According to optB88-vdW, NbMoPt6 [P-6m2] (+2% uniaxial strain along [0001]) has a volume of 16.0 Å³/atom. At the PBEsol level, ordered ZnS0.5Se0.5 [P3m1] shows a volume of 20.8 Å³/atom. According to SevenNet-l3i5 (machine-learned potential), MnS2 [Pnnm] (+3% biaxial strain in the (001) plane) has a volume of 14.5 Å³/atom. As measured, unstrained MnS2 (Pa-3) has a volume of 18.76 Å³/atom (diffraction). According to PBE, Sc2FeSe4 [Fd-3m] has a volume of 23.9 Å³/atom. At the rev-vdW-DF2 level, PbSi5C5Sn [P3m1] shows a volume of 13.7 Å³/atom. According to PBE, Au2In [P6_3/mmc] (under 10 GPa pressure) has a volume of 18.2 Å³/atom. According to WC, wurtzite ZnTe has a volume of 27.9 Å³/atom. As measured, ZnTe (P63mc) has a volume of 27.59 Å³/atom (diffraction). According to revPBE, TiGe [F-43m] has a volume of 25.8 Å³/atom. According to r2SCAN, TiN has a volume of 9.5 Å³/atom. In experiments on it, the volume is 9.49 Å³/atom (diffraction). At the PET-MAD-S 1.6 (machine-learned potential) level, SeMoO6 [P4/mmm] shows a volume of 12.6 Å³/atom. At the LDA level, BaGe [Cmcm] shows a volume of 30.4 Å³/atom. Experiment gives BaGe (Cmcm) a volume of 32.45 Å³/atom (diffraction). At the PBEsol level, ordered HgS0.8Se0.2 [R3m] shows a volume of 26.2 Å³/atom.